When triiron silicide (Fe₃Si) in P6₃/mmc is calculated with MACE-MPA-0 (machine-learned potential), the E_form is -0.25 eV/atom. As measured, Fe3Si (Fm-3m) has a formation enthalpy of -80.39 kJ/mol (298 K, calorimetry by Körber and Oelsen).

We ran GGA-PBEsol on CuAgInSn in P3m1 and found that its density of states within about 0.2 eV of the Fermi energy is 0.379 states/eV per atom and its average Fermi velocity is 9.693 10⁵ m/s.